Crystal  Symmetry  System  measured  Functional  Result
NbTiN2  Pmc21  on the lattice of NbMoN2  -  DFT-r2SCAN  computed bandgap 0.00 eV
Hf$_{3}$N$_{4}$  R$\bar{3}$m, #166  -  Hf3N4 (I-43d): band gap = 1.8 eV (at an unstated temperature, by x-ray absorption and emission)  DD-r²SCANH  computed bandgap 2.05 eV
Nb$_{2}$ScLuO$_{8}$  Cm, #8  -  -  DFT-HSE06  mean distance d$_{avg}$ of the 6 nearest atoms from the Sc site 2.132 Å
ordered Si$_{0.4375}$Ge$_{0.5625}$  P3m1, #156  uniaxial [0001] strain of +2.4%  -  Tersoff (force field)  energy relative to the unstrained structure 6.065 meV per atom; longitudinal stress in uniaxial tension (+) or compression (−) 3.751 GPa
CuIn  Pmma, #51  -  -  DFT-PBEsol  cell volume per atom 16.8 A^3/atom
Sc$_{2}$Cu$_{2}$STe$_{3}$  C2, #5  under biaxial strain of +1.5% in the (100) plane  -  DFT-r2SCAN  cell volume per atom 23.8 A^3/atom
LaSr  P$\bar{3}$m1, #164  -  -  DFT-r2SCAN  formation enthalpy 0.08 eV per atom
akimotoite (MgSiO$_{3}$)  -  uniaxial [1$\bar{1}$00] strain of +0.75%  unstrained MgSiO3 (R-3): volume = 8.75 Å³/atom (diffraction)  DFT-PBEsol  cell volume per atom 8.9 A^3/atom
Ta3Nb3Pt2  R32  -  -  DFT-PBEsol  C44 124.5 GPa; ν$_{VRH}$ 0.317; polycrystalline longitudinal sound velocity 4.934 km s⁻¹; S-wave velocity of the polycrystalline material 2.555 km s⁻¹; θ$_{D}$ from elastic constants 331.7 K
InMg$_{3}$Ba$_{2}$  R$\bar{3}$m, #166  -  -  SevenNet-0 (machine-learned potential)  cell volume per atom 33.1 A^3/atom
Cd$_{3}$Mg$_{2}$S$_{4}$Se  R3m, #160  under biaxial strain of -1.5% in the (10$\bar{1}$0) plane  -  DSH  computed bandgap 2.74 eV
Ta2NbS6  Cm  -  -  HSE06+D3(BJ)  formation enthalpy -1.28 eV per atom
CaCu2In  Fm-3m  -  -  WC  electronic DOS in a window of about ±0.2 eV centered on the Fermi energy 0.461 states/eV per atom; mean Fermi velocity ⟨v$_{F}$⟩ 7.326 10⁵ m/s
VMoSi4C6  P3m1  -  -  HISS  electronic DOS in a window of about ±0.4 eV centered on the Fermi energy 0.179 states/eV per atom
monoclinic Cu2SiS3  Cc  +1.8% shear strain between [010] and [100]  unstrained Cu2SiS3 (Cc): band gap = 2.56 eV (powder)  ωB97X  computed bandgap 7.49 eV
TaRh2  P63/mmc  -  -  PET-OMat-S (machine-learned potential)  cell volume per atom 15.4 A^3/atom